crystal	symmetry	case	method	result	experiment
hexagonal Li3AgGe	No. 186	-	r²SCAN+rVV10	volume per atom 15.7 Å³ per atom	-
orthorhombic MnTcO3	No. 62	-	r²SCAN+U fit to orders	mean-field Néel temperature T_N from energy mapping 652 K	-
tetragonal CsMnO2	No. 92	-	r²SCAN+U	volume per atom 19.2 Å³ per atom	-
Heusler TiMnCo2	Fm-3m	-	PBE	total magnetic moment per atom 1.24 μB per atom	-
rhombohedral Rb2NaAu3Bi2	No. 160	-	r²SCAN+rVV10	mass per unit volume 8.26 g/cc; crystal binding energy relative to isolated atoms 2.77 eV atom⁻¹	-
tetragonal RbMn4As3	No. 123	transition: Néel	r²SCAN linear response	Weiss temperature from linear-response exchange parameters -2509 K	-
TlTaSe3	P63mc	-	r²SCAN+rVV10	mass per unit volume 7.70 g/cc; formation energy with respect to competing phases 54 meV per atom; crystal binding energy relative to isolated atoms 4.47 eV atom⁻¹; density of states at the Fermi energy 0.13 per eV per atom	-
tetragonal FeO	No. 131	-	r²SCAN+rVV10	max. atomic moment 3.30 μB; magnetic polarization J 0.00 T; Fermi-level spin polarization magnitude 0.0 %; magnetic energy difference ΔE = E_other − EFM (lowest-energy other order) -122.6 meV per magnetic atom	FeO (Fm-3m): ordered moment 4.03 μB (for Fe, for the composition Fe₀.₉₉O, at 8 K, by neutron diffraction, on a powder)